Calculated properties

1. C4H12F4O2Te2Ge2 (P-1), under an applied pressure of 4.5 GPa: rVV10 volume 10.0 Å³ per atom
2. BaAgBi (P63/mmc): MACE-MPA-0 (machine-learned potential) volume 33.6 Å³ per atom; vs experimental value: volume 32.39 Å³/atom (diffraction)
3. Ta2NbWSe8 (Pmm2), +4.5% biaxial strain in the (010) plane: rev-vdW-DF2 volume 23.3 Å³ per atom
4. chalcopyrite AgAlSe2 (I-42d), +1% uniaxial strain along [001]: HSE06 hybrid DFT volume 24.8 Å³ per atom; vs experimental value: unstrained AgAlSe2 (I-42d): volume 23.83 Å³/atom (diffraction)
5. MoSi2-type Ti2Pd (I4/mmm): PET-OMAD-S (machine-learned potential) volume 15.5 Å³ per atom; vs experimental value: volume 16.00 Å³/atom (diffraction)
6. WAs (Pnma): HSE06 hybrid DFT volume 16.0 Å³ per atom
7. Cu3AsS4 (P-43m), ε_biax = +1% in the (111) plane: DFT (PBEsol) volume 18.1 Å³ per atom; vs experimental value: unstrained Cu3AsS4 (Pmn21): volume 18.27 Å³/atom (diffraction)
8. Mg2Hf2Sc (I4/mmm): r2SCAN meta-GGA volume 22.2 Å³ per atom
9. AgCuHgGeTe4 (I-4), uniaxial strain ∥ [110]: +1.6%: DFT (PBEsol) volume 29.7 Å³ per atom
10. Pr2SeH4 (R-3m): DFT (PBEsol) volume 13.3 Å³ per atom
11. rubidium tribromoplumbate (Pnma): MACE-MPA-0 (machine-learned potential) volume 38.6 Å³ per atom
12. HfGeSi2O8 (P3), ε_biax = -0.8% in the (0001) plane: DFT (PBEsol) volume 18.5 Å³ per atom
13. Mg2SnCdS4 (C2/m): DFT-LDA volume 19.4 Å³ per atom
14. NaBaLaBr6 (P3), -0.5% biaxial strain in the (0001) plane: r2SCAN meta-GGA volume 30.7 Å³ per atom
15. C3H3IO2 (Cmce), under an applied pressure of 2 GPa: rVV10 volume 11.9 Å³ per atom; vs experimental value: C3H3IO2 (Cmce) at ambient pressure: volume 13.97 Å³/atom (213 K, diffraction)
16. CrCu2ZnN (P4/mmm): DFT (PBEsol) volume 11.3 Å³ per atom
17. Co4Ni3Ru (P2/m): DFT (PBEsol) volume 10.8 Å³ per atom
18. VPt4 (C2/m): PET-OMat-S (machine-learned potential) volume 15.0 Å³ per atom
19. Ti2NbCo6Ni3 (R3m): DFT (PBEsol) volume 11.3 Å³ per atom
20. Al2STe2 (Imm2): DFT (PBEsol) volume 28.4 Å³ per atom
21. CaPS3 (R-3), uniaxial strain ∥ [1-100]: +1.5%: rev-vdW-DF2 volume 23.7 Å³ per atom
22. TiAu2In (P4/mmm): SevenNet-l3i5 (machine-learned potential) (remark: doubtful: it relaxed to a cell whose proportions differ from the given one's by over 8%) volume 18.8 Å³ per atom; vs experimental value: TiAu2In (Fm-3m): volume 17.38 Å³/atom (diffraction)
23. FeCu2Au (R-3m): optPBE-vdW volume 14.1 Å³ per atom
24. BaMgZn2 (R3m): PET-OMat-S (machine-learned potential) volume 28.2 Å³ per atom
25. Nb3Co8Pt (P3m1), at 3 GPa: r2SCAN meta-GGA volume 12.5 Å³ per atom
26. PtIn4 (Im-3m): TPSS volume 25.5 Å³ per atom
27. In2O (P-3m1): DFT (PBEsol) volume 19.5 Å³ per atom
28. scandium dioxide (C2/m), ε_biax = -2.4% in the (001) plane: HSE12 volume 10.2 Å³ per atom
29. TiSn2S2Te2Se2 (C2/m): r2SCAN+D3(BJ) volume 26.6 Å³ per atom
30. C2N2Te3 (Pnma): rVV10 volume 25.5 Å³ per atom
31. CrFe4Rh (F-43m), ε_biax = +0.75% in the (001) plane: DFT-LDA (remark: doubtful) volume 11.1 Å³ per atom
32. ordered Sn0.6Si0.4 (R-3m), under an applied pressure of 1.5 GPa: optPBE-vdW volume 29.1 Å³ per atom